DFT results

| Compound | Space group | Case | measured | Theory | Remark | Result |
|---|---|---|---|---|---|---|
| Li2O | P42/mnm | +1.5% uniaxial strain along [100], other dimensions held | - | r2SCAN | - | energy relative to the unstrained cell 0.034 meV/atom; uniaxial stress, positive in tension 1.221 GPa |
| L21 Co$_{2}$TiGe | - | +2% biaxial strain in the (110) plane, other dimensions held | unstrained Co2TiGe (L2_1 Heusler, Fm-3m): saturation moment per atom 0.485 μB (5 K, SQUID magnetometry) | LDA | - | magnetic moment 0.4 μB/atom |
| SnGe$_{2}$Si$_{6}$C | Cm | - | - | PET-MAD-S 1.6 (machine-learned potential) | - | bulk modulus 89 GPa |
| PdPtLa$_{2}$P$_{2}$ | P$\bar{6}$m2 | - | - | PBEsol+SOC | - | density of states within about 0.2 eV of the Fermi level 0.367 states/eV per atom |
| BaSrCa2N8 | No. 3 | - | - | LDA | doubtful: it includes the strain energy of another functional's geometry | formation energy -0.9 eV/atom |
| MgHgS2 | Cm | - | - | DD-RSH-CAM | - | calculated smallest direct gap 2.619 eV |
| KICl$_{2}$ | R$\bar{3}$m | on the lattice of RbICl2 | - | r2SCAN | - | calculated band gap 2.4 eV |
| Ba2NiPt2 | P-3m1 | - | - | rMS-RPBEl | - | volume 33 Å³/atom |
| Mg3BeSeTeS2 | #8 | uniaxially strained by -1.6% along [010] | - | mTASK | - | calculated band gap 4.9 eV |
| CsRbCa2Sb2 | No. 99 | - | - | LDA | - | hole mass (harmonic mean over directions) 0.838 m_e |
| Sb$_{2}$GaN$_{2}$As | P3m1 | - | - | HSE06 | - | elastic constant C33 139.2 GPa; elastic constant C44 44.25 GPa; Poisson's ratio (Hill average) 0.369; longitudinal speed of sound in a polycrystal 4.305 km/s; transverse speed of sound in a polycrystal 1.958 km/s; elastic Debye temperature 247.7 K |
| Ge$_{5}$SnS$_{4}$Se$_{2}$ | P$\bar{3}$m1 | - | - | PBEsol | without LO-TO splitting | highest zone-center phonon 245 cm-1 |
| Hg$_{3}$BeTe$_{4}$ | I$\bar{4}$2m | - | - | HSE06 | - | formation energy -0.3 eV/atom |
| In$_{6}$ZrMg | P4/mmm | - | - | r2SCAN | - | formation energy -0.2 eV/atom |
| ZnCdMgTe$_{3}$ | R3m | - | - | LDA | without LO-TO splitting | highest zone-center phonon 274 cm-1 |
| Al7P2AsSb4 | R3m | - | - | r2SCAN | - | formation energy -0.4 eV/atom |
| Al$_{2}$BNP$_{2}$ | Cm | - | - | vdW-DF2 | - | calculated smallest direct gap 1.063 eV |
| pyrochlore Ti$_{2}$Lu$_{2}$O$_{7}$ | Fd$\bar{3}$m | +0.5% uniaxial strain along [001] | - | HSE06 | - | calculated band gap 4.3 eV |
| Mg4IrCu | I422 | at 5 GPa | - | PET-OMAD-S (machine-learned potential) | - | lowest optical phonon at the zone centre (negative if imaginary) 121.4 cm⁻¹ |
| MgZnCd2Te4 | Cm | +3% biaxial strain in the (010) plane | - | GW (G₀W₀@r2SCAN) | - | calculated smallest direct gap 1.883 eV |
| 4H-SiC | P63mc | -1.5% biaxial strain in the (10-10) plane | unstrained SiC (cubic, F-43m): smallest direct gap 6.0 eV (300 K) | MN12-SX | - | calculated smallest direct gap 4.431 eV |
| Bi$_{2}$AgPt | P$\bar{3}$m1 | - | - | AM05 | - | density of states within about 0.4 eV of the Fermi level 0.376 states/eV per atom |
| Pb$_{3}$Si$_{2}$C$_{3}$ | Fmm2 | - | - | r2SCAN | - | lowest optical phonon at the zone centre (negative if imaginary) -167.7 cm⁻¹ |
| BeMgCd$_{4}$Se$_{5}$Te | Cm | - | - | PBEsol | - | formation energy -0.6 eV/atom |
| LiNaRb$_{2}$Te$_{2}$ | P$\bar{4}$m2 | - | - | PBEsol | without LO-TO splitting | highest zone-center phonon 259 cm-1 |
| monoclinic H$_{2}$CdO$_{2}$ | - | +1% biaxial strain in the (001) plane | unstrained H2CdO2 (Cm): volume 9.85 Å³/atom (diffraction) | r2SCAN | - | volume 10 Å³/atom |
| B$_{3}$P$_{2}$Sb | Imm2 | - | - | PET-OMAD-S (machine-learned potential) | - | elastic Debye temperature 667.1 K |
| NbTaAg$_{2}$Cs$_{4}$Se$_{8}$ | F222 | - | - | N12 | - | electron effective mass 2.59 m_e |
| Al$_{3}$InAsSb$_{3}$ | R3m | - | - | PBEsol | - | electron effective mass 0.05 m_e |
| Al$_{2}$CuRu$_{3}$ | P3m1 | - | - | PBEsol | - | calculated band gap 0.0 eV |
| Mo$_{3}$Ta$_{5}$ | Pmm2 | - | - | LDA (VWN) | - | density of states within about 0.2 eV of the Fermi level 0.822 states/eV per atom |
| HfHgCuNaSSe$_{3}$ | P1 | - | - | HSE06 | - | volume 27 Å³/atom |